DFT results

a (100)-oriented tetragonal SrPdAgSi2 surface (I-4m2) (d_slab = 6.5 Å) was studied in LDA, where its work function φ equals 4.09 eV.

orthorhombic YMoN3 (Ama2) was studied in r²SCAN (remark: doubtful), where its electron band mass equals 0.69 m₀.

Within r2SCAN+rVV10, a (110)-oriented cubic ScNi2Al surface (Fm-3m) (d_slab = 6.3 Å) (remark: doubtful) is found to have a mean density of states in a window of roughly ±0.2 eV centred on EF of 0.639 states/eV per atom.

cubic CrN was studied in rMS-RPBEl (remark: not the ground state), where its mean density of states in a window of roughly ±0.2 eV centred on EF equals 0.538 states/eV per atom, its mean magnitude of the group velocity on the Fermi surface equals 2.312 10⁵ m/s, its spin polarization near EF equals 81.51 % and its largest on-site spin moment equals 2.821 Bohr magnetons. In experiments on it, the ordered moment is 2.4 μB (for Cr, in the orthorhombic phase below the Néel point, by neutron diffraction).

Substitutional Au on the Zn site in hexagonal Zr4ZnInC2 (P-6m2) (1 of 4 replaced) was studied in HSE06, where its mean density of states in a window of roughly ±0.4 eV centred on EF equals 0.430 states/eV per atom.

Neutral Li in an interstitial position in trigonal NbSi4C5 (P3m1) (70-site supercell) was studied in MS1, where its mean density of states in a window of roughly ±0.4 eV centred on EF equals 0.181 states/eV per atom.

Within LDA, tetragonal Sr4CaCdN2Bi2 (P4/mmm) is found to have a calculated Eg of 0.00 eV.

Within PET-OMat-S (machine-learned potential), tetragonal Fe3B2 (P4/mbm) is found to have a c44 of 167.7 GPa, a Poisson's ratio (Hill) of 0.277, a longitudinal sound speed in the polycrystalline material of 7.174 km s⁻¹, an isotropic aggregate VS of 3.984 km s⁻¹ and a Debye temperature ΘD from the average sound velocity of 643.3 K.